Crystal	Space group	Case	Method	Remark	Theoretical band gap [eV]	measured
GdSiO	C2/m	+2% uniaxial strain along [11-20], other dimensions held	HSE06	-	0.95	-
PoSe2	P-1	-	HSE06+D3(BJ)	-	0.89	-
Sn2F3I	Cmcm	-	HSE06	-	3.25	-
IrAg2CuAl4	P3m1	-0.8% uniaxial strain along [11-20]	HSE06	-	0.00	-
ordered BaAgI0.5Br2.5	Cm	-	HISS	-	4.30	-
GaAl2N3	P-3m1	P = 8 GPa	mTASK	-	4.95	GaAl2N3 (alloy, P63mc): band gap 4.87 eV (film, optical transmittance and reflectance)
Lu2Ti2O7	C2/m	-3% uniaxial strain parallel to [001]	PBEsol	-	3.73	-
Cu2CdSiS2TeSe	P1	-	TPSSh	-	1.42	-
α-GeTe	-	-	HSE06	-	0.93	optical gap 0.8 eV (crystalline, approximate absorption edge, probably Burstein-shifted above the true gap)
TaAs2	P6222	P = 10 GPa	HSE06	-	0.00	-
KLiZnSe2	I-4m2	on the lattice of KLiZnS2	LDA	-	2.17	-
V2MoTe6	C2/m	[010] axis strained by -2.25%, remaining dimensions unchanged	SOGGA	-	0.00	-
IrPSe	P213	-	HSE06	-	2.24	-
NaSrInF6	P312	with the lattice vectors of NaSrGaF6	r²SCAN	doubtful: two programs disagree under PBEsol	6.68	-
MoIn2SbO8	Cmmm	-	M06-SX	not the ground state	2.57	-
Cs2CdS2	Ibam	+0.8% biaxial strain in the (010) plane	r2SCAN50	-	5.66	-
La2Sc2AlN5	R3m	-	r²SCAN	-	0.20	-
delafossite CuFeO2	R-3m	-	HSE06	-	1.61	optical gap 1.47 eV (at an unstated temperature)
BeZn2CdTe4	Pm	-	r²SCAN	-	1.92	-
ScZr3O	Pm-3m	-	HSE06	-	0.00	-
SnGeSi4	Imm2	P = 2 GPa	PBEsol	-	0.16	-
Hf3Ni2Ga	P4/mmm	-	HISS	-	0.00	-
Sr2BN2H	R-3m	-	HSE06	-	4.05	-
SrCaAgBi	F-43m	-	HSE06	doubtful	0.31	-
ordered NiGa0.5Al0.5	Fm-3m	-	TPSS	-	0.00	-
KTe	Pbam	on the lattice of RbTe	HISS+SOC	-	1.67	-
PbSiO3	Pm-3m	-1.5% biaxial strain in the (001) plane	r²SCAN	-	2.16	-
ordered PtBr2.5Cl0.5I	Cm	-	HISS+SOC	-	1.10	-
TaAu	P4/nmm	-	HISS	-	0.00	-
SrCaPbSnO6	Pc	-	HSE06	-	2.59	-
CaNb2O6	C2/m	-	r2SCANh	-	5.05	-
Au2SnSb	R-3m	biaxial ε∥ = +0.75%, (11-20) plane	HSE12s	-	0.00	-